Task: estimate the G0W0 from r2SCAN, before the exciton result for Lu(OH)2Cl (space group P21/m, No. 11).
Answer: computed G₀W₀ quasiparticle gap (excitonic effects neglected) 7.80 eV

Q: What does HSE06 give for NaP2N3H2 (space group P31m, No. 157)?
A: The computed band-gap energy is 5.76 eV.

Q: What does r2SCAN+U give for YCr(BO3)2 (space group R-3, No. 148)?
A: The volume is 10.2 A^3/atom.

Q: What does HSE06 give for LiBC2O6 (space group C2, No. 5)?
A: The computed band-gap energy is 7.88 eV.

Task: estimate the r2SCAN+rVV10 result for ReN2Cl3 (space group Cm, No. 8).
Answer: ΔEf -0.56 eV per atom

Q: What does r2SCAN give for FeNiRh3Sn (space group I4/mmm, No. 139)?
A: The ρ_calc is 10.62 g/cm3, the energy above the lowest-energy combination of other phases is 16 meV/atom, the cohesive energy per atom is 5.07 eV per atom and the Fermi-level density of states is 0.93 per eV per atom.

Q: What does HSE06 give for Sr3PbO4 (space group Pm-3m, No. 221)?
A: The computed minimum vertical gap between the valence and conduction bands is 2.18 eV.

Task: estimate the r2SCAN result for RhO(OH) (space group Fdd2, No. 43).
Answer: ΔEf -1.03 eV per atom

Q: What does r2SCAN+rVV10 give for KInS2 (space group R-3m, No. 166)?
A: The volume is 23.6 A^3/atom.
In experiments on KInS2 (C2/c), the volume is 27.91 Å³/atom (diffraction).

Task: estimate the r2SCAN+U result for BeFe2O4 (space group Pnma, No. 62).
Answer: max. atomic moment 3.98 μ_B, magnetisation μ0M 0.00 T and magnetic energy difference ΔE = E_other − EFM (lowest-energy other order) -139.4 meV per magnetic atom

Q: What does r2SCAN+rVV10 give for B2H5Cl (space group P21/m, No. 11)?
A: The ΔEf is -0.23 eV per atom.

Task: estimate the HSE06 result for Pb2PtI6 (space group P21/c).
Answer: computed minimum vertical gap between the valence and conduction bands 2.27 eV

Task: estimate the r2SCAN+U result for CaMn4O8 (space group Cm).
Answer: max. atomic moment 4.15 μ_B, magnetisation μ0M 1.13 T and magnetic energy difference ΔE = E_other − EFM (lowest-energy other order) 3 meV per magnetic atom

Q: What does r2SCAN+rVV10 give for LiYbAs (space group P-62m, No. 189)?
A: The volume is 19.8 A^3/atom.

Q: What does r2SCAN+rVV10 give for Ca2SCl2 (space group P-3m1, No. 164)?
A: The exfoliation energy normalised by in-plane area is 11.5 meV/Å², the IP of the freestanding monolayer is 7.39 eV, the isolated-layer net areal moment density m/A is 0 μB per nm², the computed difference between the minimum direct gap and the fundamental band gap of the freestanding monolayer is 0.52 eV and the computed bulk-to-monolayer band-gap widening is 0.11 eV.

Task: estimate the HSE06 result for α-SnO (space group P4/nmm, No. 129).
Answer: computed band-gap energy 0.44 eV
Measurements on it find a band gap of 0.7 eV.

Q: What does PBE give for KSbSe2 (space group C2/c, No. 15)?
A: The net spin moment is 0.00 μB/atom.

Task: estimate the r2SCAN result for LaPtH6 (space group R-3m).
Answer: net spin moment 0.00 μB/atom

Q: What does r2SCAN+rVV10 give for RbF3 (space group R-3m, No. 166)?
A: The ΔEf is -1.62 eV per atom.

Task: estimate the r2SCAN result for Fe2Al5 (space group C2/m) (no spin).
Answer: computed band-gap energy 0.00 eV

Task: estimate the r2SCAN result for Lu7Ni2B4C7 (space group I4/mmm, No. 139).
Answer: volume 12.7 A^3/atom

Task: estimate the r2SCAN result for U5Ge4 (space group P63/mcm, No. 193).
Answer: volume 23.1 A^3/atom

Task: estimate the r2SCAN result for CaEu2H5Br (space group R3m, No. 160).
Answer: max. atomic moment 6.58 μ_B, magnetisation μ0M 1.16 T, magnitude of the spin polarization at the Fermi level 100 % and magnetic energy difference ΔE = E_other − EFM (lowest-energy other order) 0.0 meV per magnetic atom

Task: estimate the r2SCAN+D4 result for CHP (space group I4mm, No. 107).
Answer: volume 19.6 A^3/atom